| compound | symmetry | case | expt. | method | remark | result |
|---|---|---|---|---|---|---|
| TiBi₂ | Fddd | (010) facet, film thickness 5.1 Å | - | HISS | - | WF 4.17 eV |
| Nb6PtAl | Pm-3 | neutral Nb vacancy, 32-atom cell, from the pure elements | - | PBEsol | - | E_f 2.38 eV |
| TaPt₂Se₆ | P3̄m1 | vanadium at the Ta position, 1 out of 4 | - | r²SCAN | - | electronic density of states near the Fermi level (within about 0.4 eV) 0.203 states/eV per atom; spin polarization near EF 19.60 %; total spin magnetic moment of the cell 2.899 Bohr magnetons; max. atomic spin moment ms 2.245 Bohr magnetons |
| RuRh2Co | P4/mmm | - | - | MACE-MPA-0 (machine-learned potential) | - | lowest zone-center optical phonon frequency (negative if imaginary) 131.0 cm^-1 |
| Pb₆Se₅Te | P3̄m1 | (101̄0) facet, film thickness 7.5 Å | - | HSEsol | - | theoretical E_gap 1.35 eV |
| Y₂CuGa | Fm3̄m | - | - | PBEsol | - | lowest zone-center optical phonon frequency (negative if imaginary) 71.74 cm^-1 |
| CaCuAs | P6̄m2 | - | - | mBEEF | doubtful: it includes the strain energy of another functional's geometry | ΔHf -0.86 eV/atom |
| NbNi₂Al₅ | C2/m | Fe at the Ni position, 1 out of 8 | - | vdW-DF2 | - | electronic density of states near the Fermi level (within about 0.4 eV) 0.310 states/eV per atom |
| YRuSi | Pnma | - | - | PBEsol | - | volume 17.4 Å³/atom |
| YFePdSi₂ | I4̄m2 | (100) facet, film thickness 5.9 Å | - | HISS | doubtful: it includes the strain energy of another functional's geometry | γ_surf 1.19 J m⁻² |
| Ba₂CaTaO₆ | C2/m | (010) facet, film thickness 11.9 Å | - | WC | doubtful: it includes the strain energy of another functional's geometry | γ_surf 1.03 J m⁻² |
| La₂AlInO₂ | P4mm | - | - | r²SCAN | - | ρ 5.390 g/cm3; average nearest-neighbor distance ⟨dNN⟩ 2.592 angstrom; average nearest-neighbor distance around In (CN = 4) 3.059 angstrom; average nearest-neighbor distance around Al (CN = 4) 3.059 angstrom |
| GeSi₂ | P4̄m2 | - | - | r²SCAN | - | cell parameter a 3.900 angstrom; unit-cell edge length c 16.53 angstrom |
| GaI₂ (gallium(II) iodide) | Cm | Br at the I position (site 3 of 3), 1 out of 16 | - | B1WC | - | theoretical widest band gap in the vicinity of the Fermi level 3.196 eV; theoretical highest occupied to lowest unoccupied eigenvalue gap 3.196 eV |
| MgYAg | P6̄2m | - | volume 23.37 Å³/atom (diffraction) | PBEsol | - | volume 22.7 Å³/atom |
| CaAu2Zn5 | Immm | neutral Au-on-Zn antisite (10-fold site), 24-atom cell, from the pure elements | - | vdW-DF-C09 | doubtful: it includes the strain energy of another functional's geometry | E_f -0.23 eV |
| YSeF (yttrium selenide fluoride) | P4/nmm | O at the F position, 1 out of 16 | - | r2SCAN+D3(BJ)-ATM | - | ΔE_sub 1.76 eV |
| MoSi2-type Ti₂Pd | - | Re at the Ti position, 1 out of 18 | - | r2SCAN+SOC | - | electronic density of states near the Fermi level (within about 0.4 eV) 0.782 states/eV per atom |
| Zr₂PdNiCu₂Ga₂ | P4̄m2 | neutral Zr vacancy, 32-site supercell | - | r²SCAN | - | electronic density of states near the Fermi level (within about 0.4 eV) 0.457 states/eV per atom |
| CaMnAsH | P4/nmm | neutral Ca vacancy, 32-site supercell | - | PBEsol | - | electronic density of states near the Fermi level (within about 0.4 eV) 0.406 states/eV per atom; spin polarization near EF -38.99 %; total spin magnetic moment of the cell 14.16 Bohr magnetons; max. atomic spin moment ms 1.909 Bohr magnetons |
| AgSbTe₂ (silver antimony ditelluride) | P3̄m1 | neutral Ag on the Sb site (site 2 of 2), 36-atom cell, chemical potentials of the pure elements | - | TM | doubtful: it includes the strain energy of another functional's geometry | E_f -0.21 eV |
| ordered Mg₂.₅Zn₀.₅In | C2/m | Sn at the In position, 1 out of 8 | - | r2SCAN+SOC | - | electronic density of states near the Fermi level (within about 0.4 eV) 0.356 states/eV per atom |
| Nb4W5 | I4/mmm | - | - | r²SCAN | - | cell parameter a 9.673 angstrom; unit-cell edge length c 3.212 angstrom; ρ 14.26 g/cm3; average nearest-neighbor distance ⟨dNN⟩ 2.761 angstrom; closest atom–atom distance 2.758 angstrom |
| Pt₂Ni | I4₁/amd | (001) facet, film thickness 22.8 Å | - | r²SCAN | - | average nearest-neighbor distance ⟨dNN⟩ 2.656 angstrom; vertical distance between the film's topmost and bottommost nuclei 21.20 angstrom; closest atom–atom distance 2.619 angstrom |